the study of adsorption in HSE06+D4 (starting from r²SCAN's structures) predicts that Cu3Ag4(001) (I4/mmm, tetragonal) has a HSE06-D4 adsorption energy of COOH of -0.13 eV, an adsorption energy of COOH relative to that of HCOO at the HSE06-D4 level of 0.97 eV and a HSE06-D4 adsorption energy of HCOO of -1.11 eV. DFT (r2SCAN) gives MgIrO4 (P2/c) an average surface energy of the equilibrium crystal shape of 1.022 J/m², a Wulff area ratio A_{hkl}/A_total for the dominant form of 29 %, a flatness of the minimum-surface-energy crystal shape of 1.04, an elongation of the Wulff shape of 1.37 and a formation energy of a 5 nm nanoparticle of -1.368 eV/atom. DFT (r2SCAN) gives Zn2Si2Sb3P (C2) a compression modulus of 64 GPa. r²SCANh predicts that LiNbWO6 (P-421m) has a net magnetization of 0.00 μB per atom. the study of a defect (r²SCAN, against HSE06's band edges) predicts that interstitial Cu in Ca2GeO4 (Pnma) has an E_form (mid-gap Fermi level, growth conditions favoring the defect) of 1.72 eV and a mid-gap formation enthalpy ΔHf of the Cu interstitial (Δμ_Cu = 0 relative to the element) of 1.72 eV. DFT (r2SCAN) predicts that Hf3NbO (Pm-3m) has a shear modulus G of 81 GPa and a Young's modulus of elasticity of 207 GPa. r²SCAN+rVV10 predicts that Li2CdSnS4 (Pmn2_1, orthorhombic) has an average surface energy of the equilibrium crystal shape of 0.489 J/m² and a formation energy of a 5 nm nanoparticle of -0.912 eV/atom. a hydrogen-like model (on r²SCAN's band mass) predicts that interstitial Ag in 4H-SiC (P63mc) (remark: a hydrogen-like estimate) has an EC − ED (DD-RSH-CAM) of 0.05 eV and a distance of the deepest charge transition level from the closer band edge, calculated with DD-RSH-CAM of 0.05 eV. r²SCAN+rVV10 gives Rb3Tl3Bi2 (Cmcm, orthorhombic) a density ρ of 6.75 g/cc, an energy relative to the most stable decomposition products of 5 meV atom⁻¹, an atomisation energy per atom of 2.16 eV/atom and a total DOS at the Fermi energy of 0.26 per eV per atom. DFT (r2SCAN) predicts that Sb8Se3 (R-3m, rhombohedral) has a ΔHf of -0.11 eV/atom. DFT (LDA) predicts that La3Te2S (P-3m1, trigonal) has a compression modulus of 74 GPa. a hydrogen-like model (on r²SCAN+rVV10's band mass) predicts that a La interstitial (La_i) in NdSb3Se6 (P2_1/m, monoclinic) (remark: a hydrogen-like estimate; 4f levels left out) has a donor level below the CBM (HSE06) of 0.00 eV. r²SCAN, harmonic gives gamma-Nb5Si3 a lowest zone-center optical phonon frequency from r2SCAN (imaginary modes shown as negative) of 30 cm⁻¹, a r2SCAN maximum zone-center phonon frequency without the nonanalytic correction of 436 cm⁻¹, a DFT (r2SCAN) frequency of the lowest-lying period-doubling lattice mode (imaginary taken as negative) of -27 cm⁻¹, a most negative vibrational frequency with the r2SCAN meta-GGA (0 if all frequencies are real) of -27 cm⁻¹ and a max. phonon freq. (r2SCAN) of 437 cm⁻¹. r²SCAN+rVV10, against HSE06's band edges gives a Be interstitial (Be_i) in ordered CuInTe1.5S0.5 (C2, monoclinic) a donor energy level below the bottom of the conduction band of 0.52 eV and a depth ΔE of the deepest defect level from the closer of Ec and Ev of 0.47 eV. the study of doping limits (r²SCAN, against HSE06's band edges) gives La10Bi8O27 (P1, triclinic) an n-type dopability limit below the conduction-band minimum (CBM) of 0.83 eV and a Fermi-level limit for hole doping, measured upward from the top of the valence band of 1.10 eV. r²SCAN+rVV10 gives the (0001) surface of Ga2S3 (R-3m) (remark: the crystal distorts in a learned potential) an E_vac − E_CBM (semilocal DFT) of 6.22 eV and an ionization potential (semilocal DFT) of 6.56 eV. hybrid DFT (HSE06) gives PrVO3 (Pnma) (remark: 4f levels left out) a calculated electronic band gap of 2.74 eV. DFT (r2SCAN) predicts that Y2Ti2Co15 (R-3m, rhombohedral) has an elongation of the Wulff shape of 1, a flatness of the minimum-surface-energy crystal shape of 1.02, a Wulff area ratio A_{hkl}/A_total for the dominant form of 27 %, an average surface energy of the equilibrium crystal shape of 2.14 J/m², a formation energy of a 5 nm nanoparticle of 0.090 eV/atom and a sphericity of the Wulff shape of 0.97. r²SCAN+rVV10 predicts that La3Ni2Sn3 (Cmcm, orthorhombic) has a density ρ of 7.46 g/cc, an energy relative to the most stable decomposition products of 20 meV atom⁻¹, an atomisation energy per atom of 4.83 eV/atom and a total DOS at the Fermi energy of 0.42 per eV per atom. a learned potential (on structures that it relaxed and DFT didn't) predicts that SrCrF4 (I4/mcm, tetragonal) (ion: F, by: vacancy, directions: 1) has a ML-potential V_F hopping barrier E_mig for the easiest percolating pathway of 0.366 eV. r²SCAN+rVV10 predicts that Cs3OI (Pm-3m) has a net magnetization of 0.00 μB per atom. DFT (r2SCAN) gives FeNiSb4 (P2/m, monoclinic) a maximum local magnetic moment of 1.44 μ_B, a magnetisation μ0M of 0.00 T, a Fermi-level spin polarization magnitude of 0.00 % and an energy of the lowest non-ferromagnetic order relative to the ferromagnetic state of -14 meV per magnetic atom. hybrid DFT (HSE06) predicts that NaLa(SO4)2 (P-1, triclinic) has a mean atomic volume of 12.7 Å3/atom. When it is measured, the volume is 12.27 Å³/atom (diffraction). DFT (r2SCAN) gives Zr2AuZn16(10-11) (R3m, rhombohedral) a surface energy σ of 1.27 J/m². r²SCAN+rVV10 predicts that Sr2HfS4(111) (Pbam, orthorhombic) (remark: about 0.8 eV more on a face of like energy) has an E_vac − E_CBM (semilocal DFT) of 2.65 eV and an ionization potential (semilocal DFT) of 4.45 eV. the study of adsorption in BEEF-vdW (on RPBE's structures) predicts that the (111) surface of FeB (Cmcm) has a BEEF-vdW ensemble uncertainty in the O adsorption energy of 0.25 eV. DFT (r2SCAN) gives CrNi2B4 (Immm, orthorhombic) a shear modulus G of 153 GPa and a Young's modulus of elasticity of 383 GPa. derived from HSE06, and from the study of doping limits (r²SCAN, against HSE06's band edges) predicts that Cd2SeO5 (C2/c, monoclinic) has an energy difference between the n-type and p-type doping limits of 1.19 eV. DFT (r2SCAN) predicts that Gd3ScTa12O36(010) (Cm, monoclinic) has a surface energy σ of 1.16 J/m². DFT (r2SCAN) predicts that TbY2Ni (Pnma, orthorhombic) has a compression modulus of 52 GPa. revTPSS predicts that Mg5Rh2 (P6_3/mmc, hexagonal) has a density ρ of 4.29 g/cc and a total DOS at the Fermi energy of 0.34 per eV per atom. r²SCAN+rVV10 predicts that Pt2In3 (P-3m1, trigonal) has a shear modulus G of 49 GPa and a Young's modulus of elasticity of 131 GPa.